Calculated properties

compound & symmetry & theory & remark & result & measured \\
\hline
CsCl-type PdAl & - & PBEsol & - & lattice constant a 3.042 Å & a = 3.053 Å (B2, high-temperature phase, 560-700 C) \\
rock salt rubidium chloride & - & rVV10 & - & lattice constant a 6.549 Å & a = 6.58 Å \\
orthorhombic strontium bismuth niobium oxide & - & PBE+D3 & - & lattice constant a 24.898 Å; lattice constant b 5.569 Å; lattice constant c 5.581 Å & a = 25, b = 5.506, c = 5.506 Å (diffraction, on the paper's own axes) \\
CsDyZnTe3 & Cmcm, No. 63 & HSE06+D3 & - & lattice constant a 4.314 Å; lattice constant b 16.300 Å; lattice constant c 11.441 Å & a = 4.384, b = 16.709, c = 11.619 Å (153 K, diffraction, on the paper's own axes) \\
RbPb2Cl5 & P21/c, No. 14 & HSE06+D3 & - & lattice constant a 8.919 Å; lattice constant b 7.897 Å; lattice constant c 12.445 Å; cell angle β 90.14 degrees & - \\
tetragonal zirconium trialuminide & - & r²SCAN & - & lattice constant a 4.001 Å; lattice constant c 17.230 Å & a = 4.01, c = 17.29 Å (ZrAl3 type (D0_23)) \\
AsSeI & P21/c, No. 14 & HSEsol & - & lattice constant a 9.079 Å; lattice constant b 4.062 Å; lattice constant c 13.338 Å; cell angle β 132.67 degrees & - \\
LuFe2O4 & R-3m, No. 166 & PBE+D3 & D3 may have made this false & lattice constant a 3.412 Å; lattice constant c 25.140 Å & a = 3.433 Å ((1,1)-type) \\
Rb2Zn3(SeO3)4 & P21/c & PBEsol & - & lattice constant a 14.157 Å; lattice constant b 6.995 Å; lattice constant c 14.936 Å; cell angle β 95.01 degrees & - \\
forsterite (Mg2SiO4) & Pnma & r2SCAN+D4 & - & lattice constant a 10.187 Å; lattice constant b 5.965 Å; lattice constant c 4.746 Å & a = 10.196 Å (298 K, powder XRD, on the paper's own axes) \\
CsCl-type ScRh & - & LDA & - & lattice constant a 3.153 Å & a = 3.206 Å (experimental lattice constant quoted from earlier work) \\
neodymium ditelluride & P4/nmm, No. 129 & optB88-vdW & - & lattice constant a 4.535 Å; lattice constant c 9.113 Å & a = 4.413, c = 9.026 Å (diffraction) \\
dimorphite (tetraarsenic trisulfide) & Pnma, No. 62 & RPBE & it relaxed far from the starting structure & lattice constant a 11.105 Å; lattice constant b 11.091 Å; lattice constant c 11.707 Å & a = 9.12, b = 7.99, c = 10.1 Å (diffraction, on the paper's own axes) \\
indium monoiodide & Cmcm, No. 63 & PBE0 & - & lattice constant a 4.854 Å; lattice constant b 12.958 Å; lattice constant c 4.904 Å & a = 4.763, b = 12.781, c = 4.909 Å (diffraction, on the paper's own axes) \\
CsCl-type TiFe & - & r²SCAN & - & lattice constant a 2.937 Å & a = 2.97 Å (ordered bcc) \\
BaPd(IO3)4 & P1, No. 1 & PBE & - & lattice constant a 6.064 Å; lattice constant b 7.549 Å; lattice constant c 8.211 Å; cell angle α 105.16 degrees; cell angle β 95.36 degrees; cell angle γ 112.72 degrees & - \\
δ-diyttrium trisulfide & P21/m, No. 11 & PBE0 & - & lattice constant a 10.180 Å; lattice constant b 4.029 Å; lattice constant c 17.585 Å; cell angle β 98.63 degrees & - \\
manganous bromide & P-3m1, No. 164 & PBE & - & lattice constant a 3.876 Å; lattice constant c 7.239 Å & a = 3.868 Å (CdI2 type) \\
HgCr2S4 & Fd-3m & RPBE & - & lattice constant a 10.453 Å & a = 10.237 Å (spinel) \\
cubic boron antimonide & - & PBE+D3 & - & lattice constant a 5.221 Å & - \\
Ti5Ge3 & P63/mcm & vdW-DF2 & - & lattice constant a 7.716 Å; lattice constant c 5.326 Å & a = 7.552, c = 5.234 Å (Mn5Si3 type (D8_8), X-ray diffraction) \\
calcite-type magnesium carbonate & - & LAK & - & lattice constant a 4.634 Å; lattice constant c 14.975 Å & a = 4.663, c = 15.015 Å (magnesite) \\
CaSiN2 & Pbca & r2SCAN-L & - & lattice constant a 5.110 Å; lattice constant b 10.172 Å; lattice constant c 14.788 Å & a = 5.123, b = 10.207, c = 14.823 Å (150 K, diffraction, on the paper's own axes) \\
Tl2TeI6 & P21/c, No. 14 & optB86b-vdW & - & lattice constant a 7.699 Å; lattice constant b 8.269 Å; lattice constant c 13.598 Å; cell angle β 123.71 degrees & a = 7.765, b = 8.174, c = 13.756 Å (X-ray powder diffraction, on the paper's own axes) \\
Cs2CuNbSe4 & Fddd, No. 70 & revPBE & - & lattice constant a 5.885 Å; lattice constant b 15.449 Å; lattice constant c 27.159 Å & a = 5.804, b = 14.486, c = 25.418 Å (293 K, diffraction, on the paper's own axes) \\
Cs2AgVS4 & Fddd & MS2 & - & lattice constant a 5.804 Å; lattice constant b 14.186 Å; lattice constant c 24.534 Å & a = 5.846, b = 13.943, c = 24.241 Å (on the paper's own axes) \\
ilmenite-type nickel titanium trioxide & - & r2SCAN0 & - & lattice constant a 5.005 Å; lattice constant c 13.726 Å & a = 5.03, c = 13.784 Å (295 K, powder X-ray diffraction) \\
dinickel orthosilicate spinel & - & RPBE & - & lattice constant a 8.201 Å & a = 8.045 Å (spinel) \\
Tl2Hg3S4 & C2/c & vdW-DF-cx & - & lattice constant a 11.483 Å; lattice constant b 6.731 Å; lattice constant c 12.918 Å; cell angle β 115.27 degrees & - \\
tricopper nitride & Pm-3m, No. 221 & HSE06+D3 & - & lattice constant a 3.766 Å & a = 3.817 Å (anti-ReO3) \\
CeSn3 & Pm-3m, No. 221 & PBE & - & lattice constant a 4.724 Å & a = 4.711 Å (cubic) \\
zirconium dodecaboride & Fm-3m, No. 225 & rVV10 & - & lattice constant a 7.412 Å & a = 7.408 Å (cubic) \\